Calculated properties

Experiment gives MnCoGe (P63/mmc) a saturation moment per atom of 0.9 μB (Ni2In type). Calculations on hexagonal MnCoGe [P6₃/mmc] with BEEF-vdW yield a magnetic moment per atom of 1.1 Bohr magnetons per atom.

Calculations on monoclinic As₃PSe₆ [Pm] with HSE06+D3(BJ) (remark: doubtful) yield an electron band mass of 0.13 m_e.

Calculations on orthorhombic MgMnAl [Pmmm] with MACE-MPA-0 (machine-learned potential) yield a Γ-point frequency of the computational cell's topmost phonon branch of 342.8 cm^-1.

With HSE06, we obtain for tetragonal Ti₂Co [I4/mmm] (at p = 8 GPa) a D(E) averaged from about 0.2 eV below to about 0.2 eV above E_F of 0.524 states/eV per atom, a spin polarization near E_F of 11.61 % and a maximum local spin moment of 1.575 Bohr magnetons.

Calculations on hexagonal TiCu₂ [P6/mmm] with PBEsol yield a C13 of 82.87 GPa, a C33 of 257.3 GPa, a C44 of 43.55 GPa, an isotropically averaged Drude plasma energy of 5.142 eV, a basal-plane Drude plasma energy ħω_p of 4.562 eV and a Drude plasma energy ħω_p along the c axis of 6.140 eV.

Calculations on IrO2 [P42/mnm] (-1% uniaxial strain along [100]) with HSE06 yield a D(E) averaged from about 0.2 eV below to about 0.2 eV above E_F of 0.374 states/eV per atom, an E(ε) − E(0) of 0.404 meV/atom and a uniaxial stress (tension positive) of -1.227 GPa.

Calculations on CdZn4O5 [R3m] (+3% biaxial strain in the (0001) plane, other dimensions held) with LDA yield a theoretical bandgap of 0.1 eV.

Measurements on unstrained BP (F-43m) find a volume of 11.77 Å³/atom (diffraction). Calculations on zinc-blende boron monophosphide (-2.4% biaxial strain parallel to (111)) with PBEsol+D3(BJ) yield a cell volume per atom of 11 Å³/atom.